Calculated properties

| compound | symmetry | case | experiment | theory | volume [Å³ per atom] |
|---|---|---|---|---|---|
| ZrAuGa<sub>2</sub> | #123 | at 1.5 GPa | - | DFT-HSE06 | 17.3 |
| HfTaGaC | #164 | -0.5% biaxial strain in the (11-20) plane | - | r²SCAN+SOC | 15.0 |
| HfZr2Ru3Fe3Si3 | Imm2 | - | - | r²SCAN+rVV10 | 13.7 |
| Al<sub>4</sub>BSb<sub>5</sub> | #160 | - | - | SevenNet-0 (machine-learned potential) | 27.6 |
| HfRhNiCu | #47 | - | - | r²SCAN+rVV10 | 13.7 |
| Ca<sub>2</sub>Pd<sub>3</sub>Si | #166 | - | - | DFT-HSE06 | 18.4 |
| Ge6SiC | R3m | -0.5% uniaxial strain along [0001] | - | DFT-r2SCAN | 19.6 |
| Nb<sub>2</sub>TiSiC<sub>4</sub> | #156 | +0.8% uniaxial strain along [11-20] | - | SevenNet-l3i5 (machine-learned potential) | 13.0 |
| Ti<sub>2</sub>AlC | #166 | - | - | PET-OMat-S (machine-learned potential) | 14.1 |
| TaMn<sub>4</sub>Rh | #216 | - | - | DFT-r2SCAN | 12.2 |
| NaICl<sub>2</sub> | #15 | +1% biaxial strain in the (001) plane | - | DFT-r2SCAN | 30.9 |
| AcAg2BSeS3 | P1 | - | - | SevenNet-0 (machine-learned potential) | 21.0 |
| In4AlP3Sb2 | Imm2 | - | - | DFT-PBEsol | 27.7 |
| ZrMoN | #129 | +1% uniaxial strain along [110] | - | DFT-r2SCAN | 13.5 |
| Ca3SnPb2Te6 | C2/m | - | - | r²SCANh+SOC | 33.2 |
| CsKS | #216 | - | - | DFT-PBEsol | 38.2 |
| half-Heusler TiPdGe | - | -0.75% biaxial strain in the (110) plane | unstrained TiPdGe (P-62m): volume = 15.52 Å³/atom (293 K, diffraction) | DFT-HSE06 | 17.0 |
| strontium tungsten oxide | #36 | - | - | PET-OMAD-S (machine-learned potential) | 13.4 |
| MgSc<sub>2</sub>HfN<sub>4</sub> | #10 | +1% uniaxial strain along [100] | - | DFT-PBEsol | 11.1 |
| TaVWRu | #99 | -4.5% uniaxial strain along [110] | - | DFT-HSE06 | 14.8 |
| VRh | #10 | -1% biaxial strain in the (001) plane | unstrained VRh (P4/mmm): volume = 13.58 Å³/atom (diffraction) | DFT-r2SCAN | 13.2 |
| Mo4Ru3Al | P4/mmm | - | - | DFT-r2SCAN | 14.7 |
| tungstyl chloride | #26 | - | - | r²SCAN+rVV10 | 23.5 |
| ordered Ge<sub>1.5</sub>Sn<sub>1.5</sub>C | #160 | - | - | BEEF-vdW | 21.1 |
| tantalum monophosphide | #160 | - | - | DFT-PBEsol | 15.6 |
| Ag<sub>2</sub>Zn<sub>3</sub> | #166 | - | - | DFT-r2SCAN | 15.2 |
| ordered In<sub>2.5</sub>Ga<sub>0.5</sub>S<sub>4</sub> | #82 | - | - | PET-OMAD-S (machine-learned potential) | 23.1 |
| BaLa<sub>2</sub>Cu | #99 | - | - | r²SCAN+SOC | 34.6 |
| ZrPt<sub>2</sub>Ag | #139 | - | - | DFT-HSE06 | 16.7 |
| alpha-titanium | - | +0.5% uniaxial strain along [11-20] | unstrained Ti (P63/mmc): volume = 17.64 Å³/atom (diffraction) | MACE-MPA-0 (machine-learned potential) | 17.3 |
| ZrCoZn | #63 | -1.6% uniaxial strain along [001] | - | DFT-r2SCAN | 15.1 |
| K<sub>2</sub>HgTe | #225 | - | - | DFT-PBEsol | 33.9 |